DFT results

Within SevenNet-0 (machine-learned potential), Fe9Co2Pd in No. 123 (remark: without LO-TO splitting) is found to have a highest phonon wavenumber at q = 0 (without LO–TO splitting) of 279 cm^-1. K2NbRuO6 in No. 225 was studied in PBEsol, where its ΔHf equals -1.98 eV atom⁻¹. Within B3PW91, ordered Hf0.8Zr0.2S2 in No. 12 (+3% shear deformation between [010] and [001]) is found to have a calculated minimum direct band gap of 2.176 eV. Within rVV10+SOC, CdI2-type FeBr2 in P-3m1 (spins up-up-down) is found to have a net spin moment of 0.44 μB/atom. As measured, FeBr2 (P-3m1) has a saturation moment per atom of 1.416 μB (in a saturating field, 4.2 K, magnetization above the metamagnetic transition at 3.15 T). Within PBEsol, Mn6ZnSn in No. 6 (external pressure of 2 GPa) is found to have a unit-cell parameter a of 5.237 Å, a b-axis lattice constant of 4.167 Å, a unit-cell parameter c of 5.278 Å, a mass density of 8.529 g/cm^3, a mean nearest-neighbour (NN) spacing of 2.461 Å and a shortest Zn–X distance (X in the first shell) of 2.560 Å. Within r2SCAN, TaNb2W3Al2 in No. 5 is found to have a mean bond length between the Nb site and its 14 nearest neighbours of 2.952 Å. Within r2SCAN, Sr2TeSe2 in No. 139 (external pressure of 1 GPa) is found to have an atomic volume of 30.4 Å3/atom. Within PET-OMat-S (machine-learned potential), Mn2C in No. 194 (same cell size and shape as Mn2N) is found to have a Voigt–Reuss–Hill shear modulus of 213.1 GPa, a Hill Young's modulus EH of 512.5 GPa, an elastic modulus C11 of 560.8 GPa, an elastic modulus C12 of 157.2 GPa, an elastic modulus C13 of 123.9 GPa and an elastic modulus C33 of 652.6 GPa. KO in No. 194 was studied in GW (G0W0@PBE), where its calculated band-gap energy equals 5.09 eV. Within SevenNet-0 (machine-learned potential), ordered BaS0.2Se0.8 in No. 71 (remark: without LO-TO splitting) is found to have a highest phonon wavenumber at q = 0 (without LO–TO splitting) of 193 cm^-1. Within r2SCAN, CdMnSe2 in No. 8 ((001) plane strained biaxially by +1.6%) is found to have a harmonic average of the effective mass of holes over crystal directions of 0.442 m_e, a largest local spin magnetic moment μ_spin of 4.403 μB, an E_strained − E_unstrained of 3.787 meV atom⁻¹ and a mean in-plane stress (negative in compression) of 1.364 GPa. Within vdW-DF-cx, CsRb4CuSb2 in R-3m is found to have an atomic volume of 39.4 Å3/atom. Within r2SCAN, CsSr2BiO5 in No. 71 (same cell size and shape as RbSr2BiO5) is found to have an electron effective mass of 0.58 m_e. SiC in Cm was studied in SCAN, where its near-Fermi-level density of states (DOS, window half-width ≈ 0.4 eV) equals 0.163 states/eV per atom. ordered Cd0.875Zn0.125S0.75Se0.25 in No. 156 was studied in HSEsol, where its calculated minimum direct band gap equals 1.625 eV. ZrPt3Ge4 in No. 6 (same cell size and shape as ZrNi3Ge4) was studied in PBEsol, where its near-Fermi-level density of states (DOS, window half-width ≈ 0.2 eV) equals 0.358 states/eV per atom. ordered In0.5Al0.5P in No. 156 was studied in HSE06, where its electron effective mass equals 0.35 m_e. Within PET-MAD-S 1.6 (machine-learned potential), Ta4Mo3 in No. 139 is found to have a ΔHf of -0.20 eV atom⁻¹. VIr4Ni3 in No. 139 was studied in r2SCAN, where its atomic volume equals 12.7 Å3/atom. Al5NAs2Sb2 in No. 160 was studied in rev-vdW-DF2, where its near-Fermi-level density of states (DOS, window half-width ≈ 0.2 eV) equals 0.107 states/eV per atom. BiSbOSe2 in Cmc21 was studied in mBJ, where its calculated minimum direct band gap equals 1.162 eV. Within r2SCAN, CuS in P3m1 is found to have a calculated band-gap energy of 0.00 eV. Au8InSn2 in No. 12 ((001) plane strained biaxially by -0.75%) was studied in HSE06, where its calculated band-gap energy equals 0.00 eV. Within PBEsol, AlB2-type CrB2 in No. 191 is found to have a unit-cell parameter a of 2.956 Å, a mass density of 5.511 g/cm^3, a mean nearest-neighbour (NN) spacing of 1.888 Å, a shortest B–X distance (X in the first shell) of 1.707 Å and a maximum distance from B to its first-shell neighbors of 1.707 Å. Experimentally, CrB2 (P6/mmm) has a = 2.969, c = 3.066 Å (θ, AlB2 type) and a density of 5.22 g/cm³ (pycnometry). Within PBEsol, Zn2PbSe4 in I-42m is found to have an atomic volume of 25.2 Å3/atom. Within N12, CuNi2VS4 in No. 111 (remark: doubtful: the average over energy may be far from the value at the Fermi level itself, and can even change the other way) is found to have a near-Fermi-level density of states (DOS, window half-width ≈ 0.2 eV) of 0.834 states/eV per atom. Within PBEsol, cubic MgTi2O4 is found to have a near-Fermi-level density of states (DOS, window half-width ≈ 0.4 eV) of 0.569 states/eV per atom, a spin polarization near EF of 6.75 % and a largest local spin magnetic moment μ_spin of 0.114 μB. Within N12, Hg6SSe2Te3 in No. 25 is found to have an atomic volume of 31.8 Å3/atom. Ba2Au3Ge in No. 44 was studied in PBEsol, where its near-Fermi-level density of states (DOS, window half-width ≈ 0.2 eV) equals 0.489 states/eV per atom. TaSn2PtS8 in P2/m (+1% biaxial strain in the (001) plane) was studied in rev-vdW-DF2, where its E_strained − E_unstrained equals 1.936 meV atom⁻¹ and its mean in-plane stress (negative in compression) equals 1.449 GPa. In2Al5P3As4 in No. 160 (external pressure of 3 GPa) was studied in PBEsol, where its atomic volume equals 22.4 Å3/atom. Sc2TiCu in No. 123 (-1% [001] uniaxial strain) was studied in PET-MAD-S 1.6 (machine-learned potential), where its atomic volume equals 18.9 Å3/atom.